Computed values

chalcopyrite silver aluminum disulfide, ε = +2% along [001], all other strain components zero by DFT-HSE06 → computed minimum direct band gap 3.114 eV; vs lab value: unstrained AgAlS2 (I-42d): band gap = 3.13 eV (single crystal, room-temperature gap)
Sr2CaPbTe4 (P2/m) by GW (G0W0@PBEsol) → computed minimum direct band gap 2.837 eV
In$_3$Al$_2$GaSb$_6$ (#157) by DFT-HSE06 → computed minimum direct band gap 0.765 eV
GaAlS3 (Cc), +1% uniaxial strain along [001] by SOGGA11-X → computed minimum direct band gap 5.256 eV
W$_2$Mo$_2$S$_7$Se (#156), (0001) in-plane biaxial strain of +1.5%, no out-of-plane cell relaxation by optB88-vdW → computed minimum direct band gap 1.092 eV
GeO (I4/m) by vdW-DF-C09 → computed minimum direct band gap 1.650 eV
Ba2ZnH6 (P-3m1), +1.2% biaxial strain in the (0001) plane by r2SCAN+D4 → computed minimum direct band gap 2.033 eV
Mg$_2$HgZn$_3$S$_6$ (#156) by AM05 → computed minimum direct band gap 1.060 eV